Simulation summary

1. Sc₂GeS (R3̄m): r²SCAN modulus of rigidity (G) 52 GPa, elastic modulus 129 GPa
2. Y3GaS6 (Cmc21): HSE06 theoretical bandgap energy 3.1 eV [experimental value: band gap 2.88 eV (powder, optical absorption edge)]
3. Mn₂CaF₆(103) slab (P4₂/mnm): r2SCAN+U surface energy γ 0.6 J/m²
4. ScBa₃B₉O₁₈ (P6₃/m): HSE06 theoretical bandgap energy 7.3 eV
5. GaTi3N2 (P63/mmc): r²SCAN modulus of rigidity (G) 127 GPa, elastic modulus 314 GPa
6. Li₂C₆H₄O₈S₂·4H₂O (P1̄): r2SCAN+rVV10 theoretical bandgap energy 3.5 eV
7. Fe₃Se₈ (R3̄): r2SCAN+rVV10 largest site-resolved magnetic moment 1.34 μ_B, volume magnetization μ_0M 0.00 T, energy of the lowest non-ferromagnetic order relative to the ferromagnetic state -9 meV per magnetic atom
8. Ni7Ge4 (Imm2), (103) surface, no spin: r²SCAN surface energy γ 1.4 J/m²
9. Li3V5O8 (R-3m): HSE06 E_f -2.6 eV/atom
10. CaSbO₂I (P2₁/m): r2SCAN+rVV10 theoretical bandgap energy 3.0 eV
11. SrSi2B2O8 (Pnma): r²SCAN density ρ 3.37 g/cc, signed distance to the hull of all other phases (positive above) -14 meV per atom, E_coh 6.56 eV/atom
12. α-BaZrP₂O₈ (C2/m): r2SCAN+rVV10 modulus of rigidity (G) 37 GPa, elastic modulus 93 GPa
13. InCuTi₂ (I4/mmm), element: Ti: r2SCAN, with a core hole mean Ti 2p3/2 BE (with core hole) 453.58 eV, ΔE_B of Ti 2p3/2 (max − min over sites) 0.74 eV
14. Ag₂TeS₃ (Cc): the RPA on a reaction (on r2SCAN's orbitals) ΔE_RPA for loss of S(s) 0.08 eV per S atom
15. NiCo₂Ta (R3̄m): r²SCAN density ρ 12.54 g/cc, E_coh 5.70 eV/atom, D(E_F) 0.46 per eV per atom
16. ThBi (Pm-3m): r²SCAN (remark: the magnetic order is undecided) net magnetic moment μ 0.4 Bohr magnetons per atom
17. BaSi2-type BaGe₂, temperature: 900: a constant relaxation time in r2SCAN Seebeck coefficient S at 900 K and zero doping -119 μV/K
18. InV₂C (P6₃/mmc): r²SCAN net magnetic moment μ 0.0 Bohr magnetons per atom
19. La₄O₄Se₃ (Amm2): r²SCAN modulus of rigidity (G) 32 GPa, elastic modulus 84 GPa
20. Li4B2O5 (C2/c): HSE06 theoretical bandgap energy 6.8 eV
21. hexagonal MgCsCl₃ (P6₃/mmc): r2SCAN+U net magnetic moment μ 0.0 Bohr magnetons per atom
22. CdAg₂SiTeS₃(001) slab (Cm): r²SCAN (remark: may be polar) surface energy γ 0.8 J/m²
23. BaCa2N2 (P-3m1): the RPA on formation and cohesion (on r2SCAN's orbitals) RPA cohesive energy 3.55 eV/atom, RPA-calculated E_form -0.66 eV/atom
24. Co₄TaTi₅ (P4/mmm): r²SCAN compression modulus 158 GPa
25. Nb₄AcO₆ (P4/mmm): r²SCAN density ρ 8.11 g/cc, signed distance to the hull of all other phases (positive above) 2 meV per atom, E_coh 6.89 eV/atom, D(E_F) 0.34 per eV per atom
26. MoVHf(100) slab (Imma): r²SCAN surface energy γ 2.7 J/m²
27. double perovskite AlSr₂SbO₆: r²SCAN density ρ 5.94 g/cc, signed distance to the hull of all other phases (positive above) -28 meV per atom, E_coh 5.46 eV/atom
28. Cu₂RbBr₃ (Cmcm): r2SCAN+rVV10 modulus of rigidity (G) 9 GPa, elastic modulus 23 GPa
29. KY(CO3)2 (C2/c): r²SCAN modulus of rigidity (G) 27 GPa, elastic modulus 70 GPa
30. Ga₂GeSe (I4̄2d): HSE06, with r2SCAN's spin-orbit correction theoretical band-gap energy (E_g) in the PV cell 1.19 eV
31. In2TeS4 (I-4): HSE06 theoretical smallest direct gap 1.27 eV, bandgap calculated with spin–orbit coupling (SOC) 0.47 eV
32. BiSc(BO3)2 (R-3): r2SCAN, harmonic frequency of the lowest-lying optic mode at the Brillouin-zone centre (r²SCAN, imaginary taken as negative) 116 1/cm, r2SCAN wavenumber of the highest optical mode at Γ excluding the non-analytical term 1241 1/cm, r2SCAN minimum phonon frequency ω_min over cell-doubling modes (< 0 if imaginary) 33 1/cm, phonon ω_min (r2SCAN, negative if imaginary, else 0) 0 1/cm, highest phonon frequency calculated with r2SCAN 1354 1/cm, r²SCAN mean phonon frequency 497 1/cm